First-principles data

1. tetragonal Be8P2Se5 (P42/nmc): r2SCAN+rVV10 energy of formation -0.73 eV per atom
2. perovskite KTaO3: DFT-r2SCAN energy of formation -2.92 eV per atom [expt.: formation enthalpy -1408 kJ/mol (perovskite, powder, calorimetry)]
3. trigonal CsRhPd2Sb2 (P-3m1): DFT-PBEsol energy of formation -0.41 eV per atom
4. Sb2TeS2 (P21/c): r2SCAN+rVV10 energy of formation -0.23 eV per atom
5. monoclinic ordered Hg0.5Zn0.5I2 (C2/c): vdW-DF-cx energy of formation -0.39 eV per atom
6. orthorhombic LiSi2P3 (Imm2): HSE06+D3 energy of formation -0.37 eV per atom
7. triclinic Yb2PdAg2Zn4 (P1): DFT-r2SCAN energy of formation -0.40 eV per atom
8. cubic RbICl2 (Pa-3): r2SCAN+rVV10 energy of formation -1.32 eV per atom [expt.: RbICl2 (Pnma): formation enthalpy -491.3 kJ/mol (powder, reaction calorimetry with aqueous silver nitrate)]